Computed values

trigonal Al2In4P3Sb3 (P3m1); PBE; volume 29.4 Å³/atom
monoclinic LaO3Y (P21/m); PBEsol; volume 14.6 Å³/atom
rhombohedral AlBiInP (R3m), under biaxial strain of -3% in the (0001) plane; LDA; volume 26.4 Å³/atom
tetragonal ordered In0.2Ga0.8As (I-4); PET-OMat-S+D3(BJ) (machine-learned potential); volume 24.0 Å³/atom
B2 AlPt; LDA; volume 14.0 Å³/atom
monoclinic ordered SnS0.75Se1.25 (Cm), 54% unlike-species pairs, Cm ordering; PET-OMat-S+D3(BJ) (machine-learned potential); volume 24.6 Å³/atom
monoclinic PdPtSe2Te2 (Pm), at a pressure of 0.5 GPa; PET-OMAD-S (machine-learned potential); volume 21.5 Å³/atom
AgCu11Al4 (P-4m2), at 6 GPa; MACE-MPA-0 (machine-learned potential); volume 12.3 Å³/atom
rhombohedral In4NP3 (R3m); GFN1-xTB (tight binding); volume 24.4 Å³/atom
tetragonal BrHg (I4/mmm), ε_[100] = +0.8%, uniaxial; r²SCAN+D3(BJ); volume 30.4 Å³/atom; vs lab value: unstrained BrHg (I4/mmm): volume 30.00 Å³/atom (diffraction)
rock-salt SbY; PET-OMat-S (machine-learned potential); volume 29.9 Å³/atom; vs lab value: volume 29.28 Å³/atom (diffraction)
tetragonal CoIn2Ni (P4/mmm), under biaxial strain of +2% in the (100) plane; r2SCAN (remark: doubtful); volume 15.5 Å³/atom
orthorhombic BrCdCsI2 (Pmmm), ε_[010] = +1.2%, uniaxial; PBEsol; volume 37.9 Å³/atom
scheelite-type CaF4Zn; PBE; volume 13.4 Å³/atom; vs lab value: volume 13.00 Å³/atom (diffraction)
orthorhombic Au2La (Imma); TPSS; volume 23.6 Å³/atom
cubic Au5Ca (F-43m), under biaxial strain of -3% in the (111) plane; PBEsol; volume 18.6 Å³/atom
tetragonal CuIn2 (I4/mcm), at a pressure of 20 GPa; MACE-MPA-0 (machine-learned potential); volume 16.9 Å³/atom
tetragonal CNNbZr (P4mm), 33% unlike-species pairs, P4mm ordering; PBE; volume 11.8 Å³/atom
1T-NiTe2; r²SCAN+rVV10; volume 22.6 Å³/atom; vs lab value: volume 22.94 Å³/atom (diffraction)
tetragonal Al2O6PbZr (I-42m); PBEsol; volume 10.3 Å³/atom
YAlS3 (Pm-3m), at 2.5 GPa; PET-OMat-S (machine-learned potential); volume 19.2 Å³/atom
NaFeP3O9 (P-6c2); PBE+U; volume 13.2 Å³/atom
Cd2Hg2ZnS5 (Imm2); PBEsol; volume 23.8 Å³/atom
orthorhombic AlAs4B3 (Imm2); LDA; volume 19.0 Å³/atom
wurtzite Si0.5Ge0.5 (P63mc), under biaxial strain of -0.8% in the (0001) plane; PET-OMat-S (machine-learned potential); volume 21.7 Å³/atom
trigonal AlGaInSb3 (P3m1); PBE; volume 32.2 Å³/atom
WZ InP; r²SCAN+rVV10; volume 25.5 Å³/atom; vs lab value: InP (F-43m): volume 25.41 Å³/atom (diffraction)
hexagonal Co2FeNi (P-6m2); SevenNet-l3i5 (machine-learned potential); volume 10.7 Å³/atom
tetragonal ordered Ta1.5Nb0.5S5 (P4mm); PBE; volume 34.4 Å³/atom
cubic perovskite CaO3Zr; PET-OMat-S (machine-learned potential); volume 14.2 Å³/atom; vs lab value: volume 12.99 Å³/atom (diffraction)
SnSi3 (P-4m2); optB88-vdW; volume 24.0 Å³/atom
TiTaNb2N4 (P3m1), -1.5% biaxial strain in the (0001) plane; PET-MAD-S 1.6 (machine-learned potential); volume 10.1 Å³/atom